DFT results

| crystal | symmetry | case | functional | remark | result | experimental value |
|---|---|---|---|---|---|---|
| AlBiO$_3$ | R3m, #160 | keeping the BiFeO$_3$ lattice | DFT (PBE) | - | calculated bandgap 2.82 eV | - |
| Ti$_2$NiCoO$_6$ | R3, #146 | uniaxial strain ∥ [0001]: +3.6% | HSE03 | not the ground state | largest on-site spin moment 2.595 μB | - |
| SnSiS$_4$ | I$\bar{4}$, #82 | - | DFT (PBEsol) | - | E$_f$ -0.52 eV atom⁻¹ | - |
| ZnMgO$_2$ | P3m1, #156 | - | PBEsol+U | - | average volume per atom 11.9 Å3/atom | - |
| trigonal magnesium bismuthide | - | - | DFT (PBEsol) | doubtful | G$_H$ 16.19 GPa; Young's modulus (Voigt–Reuss–Hill average) 42.78 GPa; elastic constant C$_{11}$ 64.11 GPa; elastic constant C$_{12}$ 35.54 GPa; elastic constant C$_{13}$ 22.53 GPa; elastic constant C$_{33}$ 70.33 GPa | shear modulus = 13.4 GPa (resonant ultrasound spectroscopy), Young's modulus = 36 GPa (by resonant ultrasound spectroscopy) |
| Mo$_3$WS$_4$Se$_4$ | Pm, #6 | - | PBE+D3(BJ) | - | cell parameter a 5.557 angstrom; b lattice parameter 3.213 angstrom; c-axis lattice parameter 12.50 angstrom; theoretical density 6.815 g cm⁻³; average distance from each atom to its closest neighbor 2.442 angstrom; angle β between the conventional lattice vectors a and c 90.89 degrees | - |
| MoSSe | P$\bar{6}$m2, #187 | - | DFT (r2SCAN) | - | calculated lowest direct bandgap 0.980 eV | - |
| Sn$_2$P | I4$_1$/amd, #141 | (001) plane strained biaxially by +2.25% | DFT (PBE) | - | average volume per atom 25.3 Å3/atom | - |
| gallium nitride (GaN) | P6$_3$/mmc, #194 | - | rev-vdW-DF2 | - | elastic constant C$_{11}$ 335.6 GPa; elastic constant C$_{12}$ 213.6 GPa; elastic constant C$_{13}$ 0.53 GPa; elastic constant C$_{33}$ 18.47 GPa; elastic constant C$_{44}$ -2.41 GPa | - |
| ReMoS$_4$ | P$\bar{3}$m1, #164 | pressurized to 0.5 GPa | DFT (LDA) | - | density of states within about 0.4 eV of the Fermi energy 0.430 states/eV per atom | - |
| Zn$_2$STe | R3m, #160 | +1.6% biaxial strain parallel to (0001), zero out-of-plane strain | DFT (PBEsol) | - | average distance from each atom to its closest neighbor 2.422 angstrom; distance from zinc to the closest atom in its first coordination shell 2.323 angstrom; longest Zn–neighbour distance in the first coordination sphere 2.638 angstrom | - |
| Ga$_2$PdLi | Fm$\bar{3}$m, #225 | pressurized to 5 GPa | DFT (PBEsol) | - | density of states within about 0.2 eV of the Fermi energy 0.206 states/eV per atom; ⟨v$_F$⟩ 11.18 10⁵ m/s; G$_H$ 40.38 GPa; Young's modulus (Voigt–Reuss–Hill average) 109.3 GPa; elastic constant C$_{11}$ 141.5 GPa; elastic constant C$_{12}$ 115.7 GPa | - |
| GeSi$_3$O$_8$ | Pmmm, #47 | uniaxial strain ∥ [001]: -1% | SCAN | - | electron band mass 0.44 m_e | - |
| Rh$_2$LiSi$_2$ | P4/mbm, #127 | - | DFT (PBE) | - | density of states within about 0.2 eV of the Fermi energy 0.238 states/eV per atom; G$_H$ 68.86 GPa; Young's modulus (Voigt–Reuss–Hill average) 181.4 GPa; elastic constant C$_{11}$ 238.1 GPa; elastic constant C$_{12}$ 137.2 GPa; elastic constant C$_{13}$ 94.73 GPa | - |
| full-Heusler InFeCo$_2$ | - | - | DFT (PBE) | - | ⟨v$_F$⟩ 5.270 10⁵ m/s; largest on-site spin moment 2.829 μB | - |
| Fe$_4$TiLaSi$_4$ | C2/m, #12 | - | DFT (PBE) | - | E$_f$ -0.48 eV atom⁻¹ | - |